DFT results

crystal	symmetry	case	functional	remark	result	experiment
cadmium sulphide (CdS)	-	nanosheet	revPBE	-	computed band gap 0.93 eV	-
Ni4GeSi3	R3	+0.5% biaxial strain in the (0001) plane	r2SCAN	-	computed band gap 0.00 eV	-
TaNbS8	P422, #89	+1.2% [100]/[001] shear strain	vdW-DF-cx	-	computed band gap 0.00 eV	-
KFeZn3F9	P-6c2, #188	-	PBE+U	-	formation energy -2.62 eV per atom	-
CSi5	Imm2, #44	-	PBE	-	DOS within ~0.2 eV of EF 0.064 states/eV per atom	-
cadmium telluride (CdTe)	I4/mmm, #139	-	PBE	-	mean atomic volume 28.7 Å³/atom	CdTe (F-43m): volume = 34.01 Å³/atom (diffraction)
Ni4SeTe3	P4mm	-	rev-vdW-DF2	-	ρ_calc 7.388 g/cm³; mean NN distance 2.465 Å; a-axis length 3.675 Å; c lattice constant 11.59 Å; average distance from the Ni site to its 8 nearest neighbors 2.543 Å	-
HfVN2	P-6m2, #187	(0001) biaxial strain, ε = +1.2%	LDA	-	DOS within ~0.2 eV of EF 0.485 states/eV per atom; Fermi-surface average of vF 3.275 10⁵ m/s; energy difference ΔE with respect to the unstrained lattice 5.463 meV per atom; average in-plane stress (tensile positive) 7.116 GPa	-
Rb2CaHfSe4	C2/m, #12	+3.6% uniaxial strain parallel to [100]	GLLB-SC	-	computed lowest direct band-gap energy E_dir 2.089 eV	-
D022 Ni3Ta	I4/mmm	-	PBEsol	-	DOS within ~0.2 eV of EF 0.370 states/eV per atom; Fermi-surface average of vF 4.424 10⁵ m/s	-
tantala (Ta2O5)	Pmmn, #59	lattice parameters set to V2O5 values	r2SCAN	doubtful	CBM effective mass 1.08 m0	-
CoNi2Ge6	P-3m1, #164	-	PBE	-	ρ_calc 7.220 g/cm³; mean NN distance 2.461 Å; a-axis length 4.048 Å; c lattice constant 9.918 Å; mean first-shell distance ⟨R⟩ for the Ge site 2.600 Å	-
TaNbN2	Cm, #8	-	PBE	-	formation energy -1.14 eV per atom	-
Zr2TiN3	P21/m, #11	-	LDA	-	DOS within ~0.4 eV of EF 0.362 states/eV per atom	-
bct tin	I4/mmm, #139	-	PET-OMat-S (machine-learned potential)	doubtful: it relaxed to a cell whose proportions differ from the given one's by over 8%	elastic modulus C44 3.99 GPa; Poisson's ratio νH in the Hill approximation 0.429; polycrystalline longitudinal sound velocity 2.889 km/s; aggregate shear-wave velocity VS 1.017 km/s; θD from elastic constants 113.5 K	Sn (I41/amd): transverse speed of sound = 1670 m/s, or 1.67 km/s (298 K, rolled); Sn (phase not stated): longitudinal speed of sound = 3.32 km/s (bulk (plate) velocity), Debye temperature = 195 K (calorimetric, low-temperature limit); Sn (β (white), I41/amd): Poisson's ratio = 0.332
Zn4Te3S	P-43m	-0.8% biaxial strain in the (001) plane	PBE+D3(BJ)	-	hole eff. mass (directional harmonic avg.) 0.210 m0; energy difference ΔE with respect to the unstrained lattice 0.555 meV per atom; average in-plane stress (tensile positive) -0.580 GPa	-